DFT results

Q: What does DFT-PBEsol give for ordered Ba0.5Sr0.25Ca0.25CO3 (Pm, no. 6)?
A: The bulk modulus K is 60 GPa.

Task: estimate the DFT-HSE06 result for intermetallic ZrPtAl (P63/mmc, no. 194).
Answer: calculated band gap 0.00 eV

When Sr2AuN (Cmcm) is measured, the volume is 23.61 Å³/atom (diffraction).
Task: estimate the DFT-HSE06 result for Sr2AuN (R3m).
Answer: volume per atom 24.6 Å3/atom

Task: estimate the DFT-r2SCAN result for Cd3Zn3S2Se4 (P3m1) (+1.6% uniaxial strain along [1-100]).
Answer: strain energy 1.123 meV atom⁻¹ and σ (uniaxial, tension positive) 0.920 GPa

Task: estimate the DFT-HSE06 result for gold lead bismuth antimonide (Au4Pb4Bi3Sb) (P-43m, no. 215).
Answer: volume per atom 28.2 Å3/atom

Q: What does DFT-PBEsol give for intermetallic Y3Co2Ni (P4/mmm, no. 123)?
A: The total magnetic moment per atom is 0.16 μB per atom.

Q: What does MACE-MPA-0 (machine-learned potential) give for ordered GaP0.6As0.2Sb0.2 (R3m, no. 160)?
A: The frequency of the lowest Γ-point optical mode (negative values denote imaginary frequencies) is 40.52 cm⁻¹.

Q: What does DFT-HSE06 give for ordered Cd0.5Zn0.5Al1.5In0.5O4 (Cm, no. 8)?
A: The density ρ is 5.482 g/cm^3, the nearest-neighbor distance averaged over all atoms is 1.897 Å, the unit-cell parameter a is 10.34 Å, the b-axis length is 5.932 Å, the lattice parameter c is 6.019 Å and the interaxial angle β in the conventional cell is 124.6 °.

Q: What does DFT-r2SCAN give for GeSi7 (P-43m) (+2.4% uniaxial strain along [111])?
A: The strain energy is 6.722 meV atom⁻¹ and the σ (uniaxial, tension positive) is 4.407 GPa.

As measured, SrSi2 (SrSi2 type, P4332) has a bulk modulus of 50.3 GPa.
Q: What does DFT-PBEsol give for strontium disilicide (P63mc, no. 186)?
A: The bulk modulus K is 61 GPa.

Q: What does SevenNet-0 (machine-learned potential) give for titanium silicide (Ti5Si) (R32, no. 155)?
A: The volume per atom is 16.3 Å3/atom.

Q: What does WC give for intermetallic Bi4PdRh (P2/m, no. 10) (remark: doubtful: it includes the strain energy of another functional's geometry)?
A: The enthalpy of mixing ΔH_mix from the I4/mmm end members Bi2Pd and Bi2Rh is -16.43 meV atom⁻¹.